Computed values

## Hg$_2$Cd$_3$Te$_5$ (space group I$\bar{4}$m2)
HSE06 results
calculated smallest valence-to-conduction band gap at the same k-point: 0.802 eV

## SnPb$_2$CaTe$_4$ (space group P2/m), -1.2% strain applied along the [001] axis
LDA results
calculated smallest valence-to-conduction band gap at the same k-point: 0.545 eV

## Ga$_5$P$_2$As$_2$Sb (space group Imm2)
HSE06 results
calculated smallest valence-to-conduction band gap at the same k-point: 1.243 eV

## Cu2HfS3 (space group P21/m)
M06-SX results
calculated smallest valence-to-conduction band gap at the same k-point: 1.744 eV

## InAl7N5AsP2 (space group Pm), +2% uniaxial strain along [010], other dimensions held
evGW@r2SCAN results
calculated smallest valence-to-conduction band gap at the same k-point: 0.966 eV

## SnMgP$_2$O$_8$ (space group C2/m), (100)-plane biaxial strain: -0.5%
PBEsol results
calculated smallest valence-to-conduction band gap at the same k-point: 3.029 eV

## BeNa$_2$GeSe$_3$S (space group P1), (001)-plane biaxial strain: -0.75%
PBEsol results
calculated smallest valence-to-conduction band gap at the same k-point: 2.162 eV

## SnC (tin monocarbide) (space group P3m1)
HSE06 results
calculated smallest valence-to-conduction band gap at the same k-point: 1.671 eV

## RbNaIn2Br4 (space group P2/m), on the lattice of KNaIn2Br4
DD-PBE0 results
calculated smallest valence-to-conduction band gap at the same k-point: 3.687 eV

## Zn$_2$NaRbAs$_2$ (space group P$\bar{3}$m1)
PBE0 results
calculated smallest valence-to-conduction band gap at the same k-point: 1.863 eV

## wolframite-type MgMoO4 (space group P2/c)
PBEsol results
calculated smallest valence-to-conduction band gap at the same k-point: 2.623 eV
lab value: MgMoO4 (C2/m): band gap 4.97 eV (single crystal, optical absorption edge)

## γ-tellurium(IV) oxide, -1.2% strain applied along the [100] axis
PBEsol+D3 results
calculated smallest valence-to-conduction band gap at the same k-point: 3.049 eV
lab value: unstrained TeO2 (alpha-TeO2 (paratellurite), P41212): smallest direct gap 3.79 eV (powder, diffuse reflectance spectroscopy)

## Al$_4$In$_3$P$_4$As$_3$ (space group R3m), 1 GPa
DD-r2SCANH results
calculated smallest valence-to-conduction band gap at the same k-point: 2.057 eV

## BeZnTe2 (space group R3m), +4.5% biaxial strain in the (0001) plane, other dimensions held
DD-PBE0 results
calculated smallest valence-to-conduction band gap at the same k-point: 2.303 eV

## BaPdO3 (space group P6322), on the lattice of CaPdO3
LDA results
calculated smallest valence-to-conduction band gap at the same k-point: 1.827 eV

## SnGe$_2$STe$_2$ (space group P3m1)
LDA results
calculated smallest valence-to-conduction band gap at the same k-point: 0.567 eV

## ZnHg$_2$SnTe$_4$ (space group P3m1)
r2SCAN0 results
remark: doubtful
calculated smallest valence-to-conduction band gap at the same k-point: 1.334 eV

## MoCaSr$_2$O$_6$ (space group C2/m)
HSE06 results
calculated smallest valence-to-conduction band gap at the same k-point: 3.791 eV
lab value: MoCaSr2O6 (P21/c): optical gap 2.7 eV (at room temperature, from the onset of optical absorption)

## ZrKF$_5$ (space group Immm), (001)-plane biaxial strain: -1.5%
SG4 results
calculated smallest valence-to-conduction band gap at the same k-point: 6.111 eV

## ZrLi$_2$KCsSe$_4$ (space group P2), -3% strain applied along the [100] axis
DD-PBE0 results
calculated smallest valence-to-conduction band gap at the same k-point: 4.190 eV

## SeO$_2$ (selenious anhydride) (space group P4$_2$/mbc), +2.25% shear deformation between [110] and [001]
HSE06+D3(BJ) results
calculated smallest valence-to-conduction band gap at the same k-point: 5.451 eV
E$_{strained}$ − E$_{unstrained}$: 0.204 meV/atom
σ$_{shear}$: 0.202 GPa

## BeKAs (space group P$\bar{6}$m2)
HSEsol results
calculated smallest valence-to-conduction band gap at the same k-point: 1.759 eV
harmonic mean of the directional hole effective masses: 0.365 m0

## InGa5P6 (space group R3)
HSE06 results
calculated smallest valence-to-conduction band gap at the same k-point: 2.013 eV

## BeCs$_4$As$_2$ (space group R$\bar{3}$m)
HSE06 results
calculated smallest valence-to-conduction band gap at the same k-point: 1.753 eV
harmonic mean of the directional hole effective masses: 1.241 m0
modulus of rigidity (Hill average): 6.03 GPa
polycrystalline Young's modulus (Hill): 15.70 GPa
elastic stiffness c11: 22.33 GPa
elastic stiffness c12: 10.62 GPa

## Ga$_3$In$_2$P$_3$As$_2$ (space group R3m)
HSE06 results
calculated smallest valence-to-conduction band gap at the same k-point: 0.974 eV

## BS (space group Fmm2), on the lattice of BSe
rMS-RPBEl results
calculated smallest valence-to-conduction band gap at the same k-point: 3.035 eV

## In$_2$ZnTe$_2$Se$_2$ (space group C2)
B1WC results
calculated smallest valence-to-conduction band gap at the same k-point: 1.463 eV

## Sn2SeTe (space group Pmmn), on the lattice of Pb2SeTe
r2SCAN+SOC results
remark: doubtful: the gap is so narrow that the bands may be crossed or inverted
calculated smallest valence-to-conduction band gap at the same k-point: 0.127 eV

## Hg$_2$Zn$_3$CdS$_5$Se (space group Cm), ε$_{biax}$ = +3.6% in the (001) plane, all other strains zero
r2SCANh+SOC results
calculated smallest valence-to-conduction band gap at the same k-point: 1.266 eV
E$_{strained}$ − E$_{unstrained}$: 26.67 meV/atom
average in-plane stress (tensile positive): 4.818 GPa

## MgTe (magnesium telluride) (space group R3m), (0001)-plane biaxial strain: -1%
HSE06 results
calculated smallest valence-to-conduction band gap at the same k-point: 3.307 eV
lab value: unstrained MgTe (F-43m): band gap 3.5 eV (quoted in the Experimental column of Table 1)

## In$_2$ScYN$_4$ (space group R$\bar{3}$m), -0.8% strain applied along the [0001] axis
HSE06 results
calculated smallest valence-to-conduction band gap at the same k-point: 3.191 eV

## 4H-ZnS (space group P63mc), +0.5% uniaxial strain along [0001]
GLLB-SC results
remark: doubtful: the result may owe much to the strain of another method's geometry
calculated smallest valence-to-conduction band gap at the same k-point: 3.522 eV
lab value: unstrained ZnS (4H, P63mc): band gap 3.85 eV